{"formula": "MgAl2S4", "sg": "No. 166", "xc": "r²SCAN+rVV10 with independent particles and HSE06's gap, where absorption reaches 1 per μm", "remark": "by direct transitions alone, 1.23 eV above the indirect gap", "photon energy at α = 1 × 10⁴ cm⁻¹ [eV]": 4.21}
{"formula": "TaOI2", "sg": "No. 59", "xc": "r²SCAN+rVV10", "formation energy [eV/atom]": -1.47}
{"formula": "Hg2SnS4", "sg": "No. 82", "xc": "HSE06", "calculated minimum vertical gap between the valence and conduction bands [eV]": 1.67}
{"formula": "Mo3C2", "sg": "Pmn21", "xc": "r2SCAN", "magnetization M [μ_B/atom]": 0.00}
{"formula": "Ir2P", "sg": "No. 225", "xc": "r2SCAN", "electrical resistivity of a square nanowire 8 nm wide at 300 K (r2SCAN) [μΩ cm]": 13.0}
{"formula": "beta-Ga2Se3", "sg": "Cc", "experiment": "band gap 1.98 eV (β, 300 K, electrical)", "xc": "HSE06", "calculated minimum vertical gap between the valence and conduction bands [eV]": 2.10, "theoretical density [g/cm3]": 4.90, "E_compound − E_competing phases [meV atom⁻¹]": -16}
{"formula": "Li28Te17", "sg": "No. 217", "xc": "HSE06", "magnetization M [μ_B/atom]": 0.00}
{"formula": "PbBrCl3", "sg": "No. 14", "xc": "r2SCAN", "optical permittivity ε_opt": 4.51}
{"formula": "TlI3", "sg": "No. 166", "xc": "r²SCAN+rVV10", "minimum optical vibrational frequency [cm-1]": 38, "maximum zone-center phonon frequency with LO-TO splitting [cm-1]": 161, "in-phase vibration frequency of Tl and its periodic replicas [cm-1]": 49}
{"formula": "La2GeI2", "sg": "No. 164", "experiment": "volume 37.29 Å³/atom (diffraction)", "xc": "PBE", "V/N [A^3/atom]": 41.3}
{"formula": "PbBrCl", "sg": "No. 62", "xc": "r²SCAN+rVV10", "minimum optical vibrational frequency [cm-1]": 26, "maximum zone-center phonon frequency with LO-TO splitting [cm-1]": 210, "total hyperbolic bandwidth [cm-1]": 126, "frequency of the softest polar mode [cm-1]": 36}
{"formula": "NiSi2P3", "sg": "Cm", "xc": "PBEsol", "mean linear thermal expansion coefficient at 300 K (full QHA, PBEsol) [10⁻⁶/K]": 2.8, "fraction of the positive thermal expansion canceled by negative-Grüneisen modes at 300 K (PBEsol) [%]": 47}